Simulation summary

[DFT-LDA] MoWIrNi (space group Fmmm, no. 69): D(E) averaged from about 0.4 eV below to about 0.4 eV above EF = 0.739 states/eV per atom
[DD-r2SCANH] CdZn4O5 (space group R3m, no. 160), ε_biax = +3% in the (0001) plane, all other strains zero: calculated band gap = 2.2 eV
[DFT (PBEsol)] Sc2InYN4 (space group C2/m, no. 12): directional harmonic mean hole mass ⟨1/mh*⟩⁻¹ = 0.551 m0, G_VRH = 122.5 GPa, Hill Young's modulus EH = 302.5 GPa, Poisson's ratio (Hill) = 0.235, polycrystalline longitudinal elastic wave velocity vl = 7.735 km s⁻¹
[r2SCAN+D3(BJ)] InBr2 (space group C2/m) (remark: without LO-TO splitting): highest-frequency Γ mode without LO–TO splitting = 245 cm⁻¹
[MS0] SrZrRh2 (space group P4/mmm): formation energy = -0.5 eV per atom
[HSE12s] BaMgAg2V2O8 (space group P-3): effective mass of electrons = 0.70 m0
[DFT-LDA] MgAg2SiS4 (space group I-42m, no. 121), pressure: 4 GPa (remark: without LO-TO splitting): highest-frequency Γ mode without LO–TO splitting = 528 cm⁻¹
[SG4] TiZrW2N4 (space group Amm2): average volume per atom = 10 A^3/atom
[GFN1-xTB (tight binding)] Sn2Ge4SiC (space group Fmm2, no. 42), +2.4% [001] uniaxial strain (remark: without LO-TO splitting): highest-frequency Γ mode without LO–TO splitting = 499 cm⁻¹
[r2SCAN meta-GGA] LaTiPt2Ge2 (space group P-3m1, no. 164): average volume per atom = 19 A^3/atom
[r2SCAN meta-GGA] MgZr2Rh3 (space group P4/mmm, no. 123): formation energy = -0.8 eV per atom
[DFT (PBEsol)] Li2CaCl2Br2 (space group Cmmm, no. 65) (remark: without LO-TO splitting): highest-frequency Γ mode without LO–TO splitting = 316 cm⁻¹
[DFT (PBEsol)] Ta3Cr (space group Pm-3n): average volume per atom = 16 A^3/atom
[HSE06 hybrid DFT] SnTe (space group R-3m), -0.75% biaxial strain in the (0001) plane: calculated band gap = 0.0 eV; vs measured: unstrained SnTe (rock salt, Fm-3m): band gap 0.18 eV
[rVV10] Sn2S2SeTe (space group P3m1, no. 156) (remark: without LO-TO splitting): highest-frequency Γ mode without LO–TO splitting = 287 cm⁻¹
[r2SCAN meta-GGA] AgAlSiTe4 (space group I-4, no. 82): θD from the mean sound velocity = 198.8 K
[HSE06+D3(BJ)] NbS2F2 (space group P-1), at 2 GPa: average volume per atom = 15 A^3/atom
[HSE12s] Zr2Ti2BiSb (space group I4mm): D(E) averaged from about 0.2 eV below to about 0.2 eV above EF = 0.503 states/eV per atom
[HSE06 hybrid DFT] CaYSeS (space group R3m, no. 160), +3.6% [0001]/[1-100] shear strain: lowest q = 0 optical phonon frequency ν_opt (minus sign if imaginary) = 148.4 cm⁻¹
[HISS] BaSrSi4 (space group Immm, no. 71): calculated band gap = 0.0 eV
[HSE06 hybrid DFT] TiPtIn (space group P6_3/mmc, no. 194): incompressibility = 160 GPa
[r2SCAN meta-GGA] vanadium monoboride (VB) (space group I4_1/amd, no. 141): formation energy = -0.9 eV per atom; vs measured: VB (Cmcm): formation enthalpy -33.1 kcal/mol (298 K)
[HSE06 hybrid DFT] Zn3CdSSeTe2 (space group Cm, no. 8): formation energy = -0.7 eV per atom
[r2SCAN meta-GGA] CsI2 (space group C2/m, no. 12), -2% equibiaxial strain in (100): longest Cs bond length in the first coordination shell = 4.399 angstrom, strain perpendicular to the (100) plane = 1.531 %
[optB88-vdW] Sc2FePd (space group P4/mmm, no. 123): average volume per atom = 16 A^3/atom
[DFT (PBEsol)] AlIrF6 (space group R-3, no. 148): average volume per atom = 11 A^3/atom
[TM] Au2ZnSiS2Te2 (space group C2) (remark: doubtful: the cell isn't fully relaxed): directional harmonic mean hole mass ⟨1/mh*⟩⁻¹ = 0.680 m0
[HSE06 hybrid DFT] Co6ZnGaSn4 (space group P6/mmm, no. 191) (remark: doubtful): average volume per atom = 17 A^3/atom
[DFT (PBEsol)] Ti2PtAl3 (space group Cmmm, no. 65): lowest q = 0 optical phonon frequency ν_opt (minus sign if imaginary) = 112.8 cm⁻¹, λep = 0.288, electron mean free path λ (300 K) = 5.530 nm
[DFT (PBEsol)] BaSr2Ca3 (space group P4/mmm, no. 123): average volume per atom = 47 A^3/atom
[AK13] BaSrIn4O8 (space group Pm, no. 6): effective mass of electrons = 0.50 m0
[r2SCAN meta-GGA] Hf6N2O (space group P-31m, no. 162), pressure: 5 GPa: D(E) averaged from about 0.2 eV below to about 0.2 eV above EF = 0.625 states/eV per atom